Computed values

LaHfTaO6 [Pna21] was studied in HSE06, where its theoretical band gap equals 5.7 eV.
CaCu2SnGeTe4 [P1] was studied in HSE06, where its theoretical band gap equals 0.5 eV.
Within r²SCAN+rVV10, Ac3S4 [Pnma] is found to have a theoretical band gap of 0.0 eV.
Experiment gives W0.5Mo0.5S2 (alloy, P63/mmc) a band gap of 1.4 eV (photoluminescence at ambient conditions). ordered W0.5Mo0.5S2 [P-3m1] was studied in HSE06, where its theoretical band gap equals 1.3 eV.